First-principles data

[r²SCAN] MnCo4Te6 in R-3, -3% biaxial strain in the (0001) plane (remark: not the ground state): density of states within about 0.4 eV of the Fermi level = 0.396 states/eV per atom, spin polarisation near the Fermi level = 47.69 %, largest spin moment on one atom = 4.076 μB
[PBEsol] Sn2CuAuNi8 in P3m1, no. 156: density of states within about 0.4 eV of the Fermi level = 1.038 states/eV per atom
[HSE06] PdCo2Fe2Ni2 in Pm, no. 6, Pm ordering, 46% unlike pairs: density of states within about 0.4 eV of the Fermi level = 0.358 states/eV per atom, spin polarisation near the Fermi level = -41.41 %, largest spin moment on one atom = 3.248 μB
[r²SCAN] Ga5Mn2Sc in I4/mmm, no. 139, without spin polarization: density of states within about 0.4 eV of the Fermi level = 1.009 states/eV per atom
[optB88-vdW] FeMg5S6 in C2/m, no. 12: density of states within about 0.4 eV of the Fermi level = 0.341 states/eV per atom, spin polarisation near the Fermi level = -98.61 %, largest spin moment on one atom = 3.354 μB
[r2SCAN-L] Al12Mn in Im-3, no. 204: density of states within about 0.4 eV of the Fermi level = 0.291 states/eV per atom
[r²SCAN] WTaO5 in C2/c, no. 15: density of states within about 0.4 eV of the Fermi level = 0.303 states/eV per atom
[HSE06] Nb5Si3 in P63/mcm: density of states within about 0.4 eV of the Fermi level = 0.498 states/eV per atom
[PBEsol] Ba5Sr3Ca2Zn2 in I4mm, I4mm order with 53% unlike pairs: density of states within about 0.4 eV of the Fermi level = 1.328 states/eV per atom, shear modulus (Hill average) = 8.97 GPa, Young's modulus (Hill average) = 22.21 GPa, energy relative to the Imm2 order = 7.803 meV/atom, Poisson's ratio (Hill average) = 0.239, longitudinal speed of sound in a polycrystal = 2.686 km/s
[optB88-vdW] In2Ir in Fddd, no. 70, (001) in-plane biaxial strain of +3%: density of states within about 0.4 eV of the Fermi level = 0.592 states/eV per atom, energy relative to the unstrained cell = 20.19 meV/atom, mean in-plane stress, positive in tension = 4.808 GPa
[PBEsol] LaY3Zn3Ga in R3m, R3m order with 50% unlike pairs: density of states within about 0.4 eV of the Fermi level = 0.849 states/eV per atom
[mBEEF] NiPd in Cmcm, no. 63, AFM stacking of FM (001) layers: density of states within about 0.4 eV of the Fermi level = 0.826 states/eV per atom, largest spin moment on one atom = 1.154 μB
[WC] AuCuV10 in C2/m, no. 12: density of states within about 0.4 eV of the Fermi level = 1.095 states/eV per atom
[r²SCAN] Sc4TeS2 in Cmcm, no. 63, (010) in-plane biaxial strain of +1%: density of states within about 0.4 eV of the Fermi level = 0.580 states/eV per atom, energy relative to the unstrained cell = 1.436 meV/atom, mean in-plane stress, positive in tension = 1.123 GPa
[LDA] Al5NbTi6 in P2/m, no. 10, shear strain of +4.5% between the [100] and [010] directions: density of states within about 0.4 eV of the Fermi level = 0.866 states/eV per atom
[LDA] Sn3Ag8 in C2/m, no. 12: density of states within about 0.4 eV of the Fermi level = 0.307 states/eV per atom
[r2SCAN+rVV10] Lu2Co3NiSi4 in Ibam, Ibam order with 25% unlike pairs: density of states within about 0.4 eV of the Fermi level = 0.545 states/eV per atom
[PBEsol] NiCo2Ti3 in C2/c, no. 15, uniaxial ε_[001] = -2.25%, ε⊥ = 0: density of states within about 0.4 eV of the Fermi level = 0.715 states/eV per atom, energy relative to the unstrained cell = 7.127 meV/atom, uniaxial stress, positive in tension = -7.277 GPa
[PBEsol] Rh2Al3In3 in Pmc21, at 6 GPa: density of states within about 0.4 eV of the Fermi level = 0.350 states/eV per atom
[SCAN+rVV10] Hf4ZrS9Te in P3m1, -1% biaxial strain in the (0001) plane: density of states within about 0.4 eV of the Fermi level = 0.166 states/eV per atom
[LDA] Al2Cr in Pnma, no. 62, AFM stacking of FM (010) layers: density of states within about 0.4 eV of the Fermi level = 0.688 states/eV per atom, largest spin moment on one atom = 2.351 μB
[MS-B86bl] InNi8 in I4/mmm, no. 139, FM: density of states within about 0.4 eV of the Fermi level = 1.113 states/eV per atom, spin polarisation near the Fermi level = -60.98 %, largest spin moment on one atom = 0.600 μB
[LDA] BiLa4S7 in P-4m2, no. 115, at a pressure of 2 GPa: density of states within about 0.4 eV of the Fermi level = 0.214 states/eV per atom
[r²SCAN] Ga2Mn5Ge in I-4m2, no. 119, +2% (001) biaxial strain, out-of-plane dimension fixed (remark: not the ground state): density of states within about 0.4 eV of the Fermi level = 0.729 states/eV per atom, largest spin moment on one atom = 3.968 μB, energy relative to the unstrained cell = 5.498 meV/atom, mean in-plane stress, positive in tension = 2.858 GPa
[SCAN] Ni2SSe in Cmmm, no. 65: density of states within about 0.4 eV of the Fermi level = 0.557 states/eV per atom
[LDA] IrCoSb2O8 in P-1, no. 2, (010) in-plane biaxial strain of +0.75%: density of states within about 0.4 eV of the Fermi level = 0.514 states/eV per atom
[HSE06] Hf4Ag3PdCu4 in Cmmm: density of states within about 0.4 eV of the Fermi level = 0.333 states/eV per atom
[LDA] Pb3K in R-3m, no. 166 (remark: doubtful): density of states within about 0.4 eV of the Fermi level = 0.522 states/eV per atom
[N12] low-temperature orthorhombic NiLa2O4, at a pressure of 10 GPa: density of states within about 0.4 eV of the Fermi level = 0.239 states/eV per atom, spin polarisation near the Fermi level = -42.21 %, largest spin moment on one atom = 0.375 μB; vs experimental value: NiLa2O4 (Cmce) at ambient pressure: ordered moment 1.7 μB (for Ni, roughly, by neutron diffraction)
[LDA] Ir2CaBa3O8 in P-3m1, no. 164: density of states within about 0.4 eV of the Fermi level = 0.432 states/eV per atom, largest spin moment on one atom = 0.000 μB
[LDA] Pt5SSe8Te in P3m1, no. 156, (0001) in-plane biaxial strain of +1%: density of states within about 0.4 eV of the Fermi level = 0.323 states/eV per atom
[vdW-DF2] Ni9ZnBi2 in P4/mmm: density of states within about 0.4 eV of the Fermi level = 1.041 states/eV per atom, spin polarisation near the Fermi level = -9.24 %, largest spin moment on one atom = 0.267 μB